MEAM (force field) predicts that 15R-SiC (space group R3m) (at 15 GPa) has a cell volume per atom of 10 A^3/atom. Measurements on SiC (P3m1) at ambient pressure find a volume of 10.35 Å³/atom (diffraction). HSE06 gives CaCu2Si2N (space group I4/mmm) a theoretical energy gap of 0.0 eV. PBEsol gives SnC (space group R3m) a cell volume per atom of 16 A^3/atom. SevenNet-0 (machine-learned potential) predicts that SnIn2ZnSr (space group No. 107) (remark: without LO-TO splitting) has a highest-frequency Γ mode without LO–TO splitting of 157 cm⁻¹.